DFT results

[r2SCAN meta-GGA] beta-Sn3N4 in P63/m: calculated band gap = 0.52 eV [observed: Sn3N4 (γ, spinel, Fd-3m): band gap = 1.55 eV]
[DFT (PBEsol)] Li2Fe3TeO8 in P63mc: density of states within about 0.4 eV of the Fermi energy = 0.558 states/eV per atom, spin polarisation near the Fermi level = -31.06 %, max. atomic spin moment m_s = 3.524 Bohr magnetons
[DFT (PBEsol)] LiBiO3 in R-3c: calculated band gap = 0.35 eV [observed: LiBiO3 (Pccn): band gap = 1.63 eV]
[DFT (PBE)] Co3Au in Pm-3m: net magnetic moment μ = 1.29 Bohr magnetons per atom
[PBE0@PBE] orthorhombic NaAs in P212121, #19, pressurized to 3 GPa (remark: doubtful: the cell may not be fully relaxed): calculated minimum direct energy gap = 1.865 eV
[AM05] trigonal ordered Al0.25Ga0.75N in P3m1, #156: average volume per atom = 11.3 Å³/atom
[DFT (PBE)] Ge2SiN4 in Pm (remark: doubtful: it includes the strain energy of another functional's geometry): formation energy from the elements = -0.30 eV per atom
[PET-OMat-S (machine-learned potential)] W2MoSi6 in C2/m, -0.75% uniaxial strain along [100]: strain-induced change in total energy = 1.019 meV atom⁻¹, uniaxial normal stress (compression negative) = -3.209 GPa
[DFT (PBEsol)] hexagonal diamond Si in P63/mmc: elastic constant C33 = 211.6 GPa, elastic constant C44 = 47.17 GPa, ν (Hill average) = 0.233, empirical-model Hv = 9.175 GPa, longitudinal wave velocity of the polycrystalline aggregate = 8.652 km s⁻¹, transverse wave speed c_T in a polycrystalline solid = 5.106 km s⁻¹ [observed: Si (Fd-3m): Poisson's ratio = 0.22 (298 K), microindentation hardness = 1150 kgf/mm², longitudinal speed of sound = 9.04 km/s, transverse speed of sound = 5420 m/s (average value)]
[DFT (PBE)] cubic Cs3Sb, -3% [110] uniaxial strain: strain-induced change in total energy = 1.458 meV atom⁻¹, uniaxial normal stress (compression negative) = -0.293 GPa
[AM05] wolframite-type WMgO4, biaxial ε_∥ = -0.8%, (100) plane: average volume per atom = 11.0 Å³/atom [observed: unstrained WMgO4 (P2/c): volume = 11.00 Å³/atom (diffraction)]
[DFT (PBE)] NbS2, two-dimensional structure, keeping the MoS2 lattice: average nearest-neighbor distance = 2.456 angstrom, z_max − z_min of the atomic positions = 3.195 angstrom, average nearest-neighbor distance at the 8-coordinate Nb site = 2.641 angstrom
[DFT-LDA] PbBr2, two-dimensional structure: VBM depth below vacuum = 7.03 eV
[r2SCAN meta-GGA] HfSiC2 in P63mc: formation energy from the elements = -0.17 eV per atom
[r2SCAN meta-GGA] trigonal Al4N3Sb in P3m1, #156, pressurized to 2 GPa: a-axis length = 3.083 angstrom, lattice constant c = 13.59 angstrom, crystallographic density D_x = 4.034 g cm⁻³, average nearest-neighbor distance = 1.989 angstrom, mean radius of the first coordination shell around the aluminum site = 1.883 angstrom
[r2SCAN+rVV10] hexagonal WS2 in P63/mmc, #194: min. optical phonon freq. at Γ (imag. as negative) = 24.86 cm⁻¹
[DFT-LDA] rhombohedral SnZn2GeO6 in R3, #146, +2% [0001] uniaxial strain, lateral dimensions fixed: hole effective mass m_h* harmonically averaged over directions = 2.207 mₑ, strain-induced change in total energy = 2.974 meV atom⁻¹, uniaxial normal stress (compression negative) = 4.824 GPa
[r2SCAN meta-GGA] TiTa4VC4 in C2/m: density of states within about 0.2 eV of the Fermi energy = 0.247 states/eV per atom
[DFT (PBEsol)] ScInO3 in C2/m: hole effective mass m_h* harmonically averaged over directions = 2.711 mₑ
[DFT-LDA] tetragonal AlCuCoTi in P4mm, #99: density of states within about 0.2 eV of the Fermi energy = 0.714 states/eV per atom, average electron speed at the Fermi level = 2.959 10⁵ m/s
[PET-OMat-S (machine-learned potential)] galena (PbS) in Fm-3m, +0.75% uniaxial strain along [001]: min. optical phonon freq. at Γ (imag. as negative) = 12.16 cm⁻¹
[EAM (force field)] TiAl in C2/m (remark: doubtful: it relaxed to a cell whose proportions differ from the given one's by over 8%): average volume per atom = 17.6 Å³/atom
[DFT (PBEsol)] In3AlN4 in Pc: hole effective mass m_h* harmonically averaged over directions = 0.248 mₑ
[DFT (PBEsol)] orthorhombic SnZnSSe in Amm2, #38, pressurized to 6 GPa: density of states within about 0.2 eV of the Fermi energy = 0.253 states/eV per atom, average electron speed at the Fermi level = 6.264 10⁵ m/s
[DFT (PBEsol)] L12 Pt3Ni in Pm-3m, #221: crystallographic density D_x = 19.10 g cm⁻³, average nearest-neighbor distance = 2.705 angstrom, a-axis length = 3.825 angstrom, average nearest-neighbor distance at the 12-coordinate Ni site = 2.705 angstrom
[DFT (PBEsol)] La2GeBr2, two-dimensional structure, biaxially strained in plane by +1.6%: VBM depth below vacuum = 4.69 eV
[DFT (PBEsol)] monoclinic Sn2CGe in Pm, #6, pressurized to 3 GPa: average volume per atom = 18.4 Å³/atom
[DFT (PBEsol)] zinc-blende ScN in F-43m, #216: G_VRH = 43.97 GPa, isotropic Young's modulus in the Voigt–Reuss–Hill (VRH) scheme = 120.1 GPa, energy relative to the rock-salt phase = 372.6 meV atom⁻¹, ν (Hill average) = 0.366, longitudinal wave velocity of the polycrystalline aggregate = 7.775 km s⁻¹
[DFT (PBEsol)] tetragonal Al2YLaO6 in I-42m, #121, -3.6% [100] uniaxial strain, lateral dimensions fixed: calculated band gap = 3.42 eV
[PET-OMat-S (machine-learned potential)] Hf5Ge3 in P63/mcm, -0.5% biaxial strain in the (10-10) plane: average volume per atom = 19.1 Å³/atom
[DFT (PBE)] trigonal Sn6CuAu2Ni3 in P-3m1, #164: density of states within about 0.4 eV of the Fermi energy = 0.459 states/eV per atom
[PBEsol+D3] rhombohedral MgSiO3 in R32, #155, -2.4% [1-100] uniaxial strain: m_e* = 0.37 mₑ